{"compound": "W₃MoRu₂", "space_group": "P4/mmm, no. 123", "method": "TM", "V/N [Å³/atom]": 15.2}
{"compound": "Ba₄ZnCd", "space_group": "Cmmm, no. 65", "method": "GGA-PBEsol", "V/N [Å³/atom]": 42.1}
{"compound": "IrZn₆", "space_group": "Fm-3m, no. 225", "method": "r²SCAN", "V/N [Å³/atom]": 14.9}
{"compound": "Zn₂HgAsI₃", "space_group": "Pm, no. 6", "system": "biaxial ε_∥ = +2.4%, (010) plane", "method": "PET-OMAD-S (machine-learned potential)", "V/N [Å³/atom]": 34.7}
{"compound": "ZrRuZn", "space_group": "P-62m, no. 189", "method": "GGA-PBEsol", "V/N [Å³/atom]": 16.2}
{"compound": "FeCu₂Sn₄", "space_group": "I4/mmm, no. 139", "method": "GGA-PBEsol", "V/N [Å³/atom]": 18.4}
{"compound": "Ni₆HfAl", "space_group": "P-6m2, no. 187", "method": "MACE-MPA-0 (machine-learned potential)", "V/N [Å³/atom]": 12.2}
{"compound": "Cu₃PSe₄", "space_group": "I-42m, no. 121", "method": "GGA-PBEsol", "V/N [Å³/atom]": 20.2, "lab value": "Cu3PSe4 (Pmn21): volume = 20.45 Å³/atom (diffraction)"}